According to PBE, Cr1 Mg1 O2 (R-3m, rhombohedral) (remark: not the ground state) has a magnetic moment per atom of 0.66 μB per atom. At the PBEsol level, Ba2ZnMoO6 (Fm-3m) (at 8 GPa) (remark: without LO-TO splitting) shows a highest Γ-point phonon frequency of 822 1/cm. Measurements on Ba2ZnMoO6 (Fm-3m) at ambient pressure find a highest zone-centre phonon of 785 cm⁻¹ (powder, Raman). According to r2SCAN, K2AgF4 (I4/mmm) (-0.75% biaxial strain in the (110) plane) has a (110) out-of-plane strain of 1.059 %. At the LAK level, Hf2ZrSiO8 (Cmmm) (on the lattice of Hf2ZrTiO8) shows a reciprocal of the direction-averaged inverse hole effective mass of 2.411 mₑ. At the LDA level, Pb1 S1 Se1 Sn1 (Amm2, orthorhombic) shows a calculated E_gap of 0.54 eV. According to PBE, Ba2 O6 Sn1 Ti1 (P4/mmm, tetragonal) ((001) plane strained biaxially by +3%) has a mean atomic volume of 14.5 Å3/atom. At the PET-OMAD-S (machine-learned potential) level, ZrSi5C6 (P3m1) (remark: without LO-TO splitting) shows a highest Γ-point phonon frequency of 883 1/cm. At the PBEsol level, MgZnO2 (P3m1) (+0.75% uniaxial strain along [0001]) shows a reciprocal of the direction-averaged inverse hole effective mass of 1.000 mₑ, an E_strained − E_unstrained of 0.202 meV per atom and a uniaxial tensile stress (negative in compression) of 0.872 GPa. At the PBEsol level, Cu2 O6 Pt1 W1 (R-3, rhombohedral) (remark: doubtful: the gap is so narrow that the bands may be crossed or inverted) shows a calculated E_gap of 0.08 eV. At the PET-OMat-S (machine-learned potential) level, Al2 Ga1 N4 Sc1 (P4mm, tetragonal) (uniaxial [100] strain of -3%) shows a mean atomic volume of 9.5 Å3/atom. According to PBE, As1 Br1 Na1 Y1 (R3m, rhombohedral) ((0001) plane strained biaxially by -2%) has an E_strained − E_unstrained of 5.665 meV per atom and a mean in-plane stress σ∥ (positive = tensile) of -1.674 GPa. At the PBE+rVV10L level, Al2 N1 P1 (P-6m2, hexagonal) (remark: doubtful: the gap is so narrow that the bands may be inverted) shows a reciprocal of the direction-averaged inverse hole effective mass of 1.182 mₑ. At the r2SCAN level, Ge2 Si1 Sn1 (P-4m2, tetragonal) shows an E_f of 0.07 eV atom⁻¹. According to PET-OMAD-S (machine-learned potential), C1 Nb2 (P-3m1, trigonal) (uniaxial [11-20] strain of +1.5%) has an E_strained − E_unstrained of -0.165 meV per atom and a uniaxial tensile stress (negative in compression) of 1.052 GPa. At the PBEsol level, Bi2 Eu1 Mg2 (P-3m1, trigonal) shows a mass density of 6.833 g/cm^3, a mean nearest-neighbor separation of 2.997 Å, a lattice parameter a of 4.765 Å, a unit-cell parameter c of 7.644 Å and an average Eu-site bond length (6 nearest neighbors) of 3.316 Å. When it is measured, a = 4.772, c = 7.837 Å (173 K, diffraction). At the HSE06@PBE level, CdZnAl4O8 (F-43m) shows a calculated minimum direct energy gap of 4.747 eV. According to PBE, Bi1 O6 Sr2 Ta1 (I4/m, tetragonal) has a reciprocal of the direction-averaged inverse hole effective mass of 0.453 mₑ. According to r²SCAN+rVV10, Au3 Pd3 Sn2 (R-3m, rhombohedral) (remark: doubtful: it includes the strain energy of another functional's geometry) has an E_f of -0.25 eV atom⁻¹. At the LDA level, Al1 Cu1 Pt2 (P4/mmm, tetragonal) (uniaxial [110] strain of +1.5%) shows a mean atomic volume of 13.3 Å3/atom. According to WC, HfZr2N3 (P21/m) has an E_f of -2.17 eV atom⁻¹. At the r2SCAN level, Na1 Nb1 O3 (Amm2, orthorhombic) shows a mean atomic volume of 12.4 Å3/atom. Measurements on Na1 Nb1 O3 (Pbcm) find a volume of 11.88 Å³/atom (diffraction). At the HSE06@PBE level, Cl4 Mg1 Zn1 (P2/m, monoclinic) shows a calculated minimum direct energy gap of 5.853 eV. According to PET-OMat-S+D3(BJ) (machine-learned potential), Al1 In5 N6 (P31m, trigonal) has a mean atomic volume of 14.7 Å3/atom. At the PBEsol level, As2 In4 P1 Sb1 (Amm2, orthorhombic) (under +2.25% shear between [001] and [100]) shows a mean nearest-neighbor separation of 2.615 Å, a d_min(As–first shell) of 2.611 Å and a longest As–X distance (X = first-shell neighbor) of 2.691 Å. According to PBEsol, a nanosheet of Mo1 Te2 (biaxial in-plane strain ε = +3.6%) has a mean nearest-neighbor separation of 2.730 Å, a thickness excluding van der Waals radii of 3.519 Å, a d_min(Te–first shell) of 2.730 Å and a longest Te–X distance (X = first-shell neighbor) of 2.730 Å. According to rev-vdW-DF2, Ga1 N4 Sc3 (Pmmm, orthorhombic) has a mean atomic volume of 11.0 Å3/atom. At the PBEsol level, 2H-SiC ((11-20) plane strained biaxially by +2%) (remark: without LO-TO splitting) shows a highest Γ-point phonon frequency of 786 1/cm. In the lab, unstrained SiC (3C (zinc blende), F-43m) shows a highest zone-centre phonon of 797.5 cm⁻¹ (292 K, FTIR reflectance). According to PET-OMat-S (machine-learned potential), Cr1 Pd3 (R-3m, rhombohedral) (remark: not the ground state) has an E_f of 0.03 eV atom⁻¹. At the LDA level, Ta2Mo2SeTe7 (P3m1) (remark: doubtful: it includes the strain energy of another functional's geometry) shows an E_f of -0.37 eV atom⁻¹. According to PET-MAD-S 1.6 (machine-learned potential), Ga1 In3 Se4 (I-42m, tetragonal) has an E_f of -0.57 eV atom⁻¹. According to PET-OMAD-S (machine-learned potential), Ge1 Sb2 Te4 (I-4m2, tetragonal) (remark: doubtful: it includes the strain energy of another functional's geometry) has an E_f of 0.00 eV atom⁻¹. Experimentally, Ge1 Sb2 Te4 (phase not stated) has a formation enthalpy of -92 kJ/mol. At the PBEsol level, Mg3 Ni1 O4 (Pm-3m, cubic) (remark: not the ground state) shows a density of electronic states g(E) within roughly 0.2 eV on either side of the Fermi level of 0.194 states/eV per atom, a near-EF spin polarization of -4.08 %, a polycrystalline shear modulus in the Voigt-Reuss-Hill approximation of 116.1 GPa, a polycrystalline Young's modulus (Hill) of 286.2 GPa, a single-crystal elastic constant C11 of 323.1 GPa and a single-crystal elastic constant C12 of 105.8 GPa.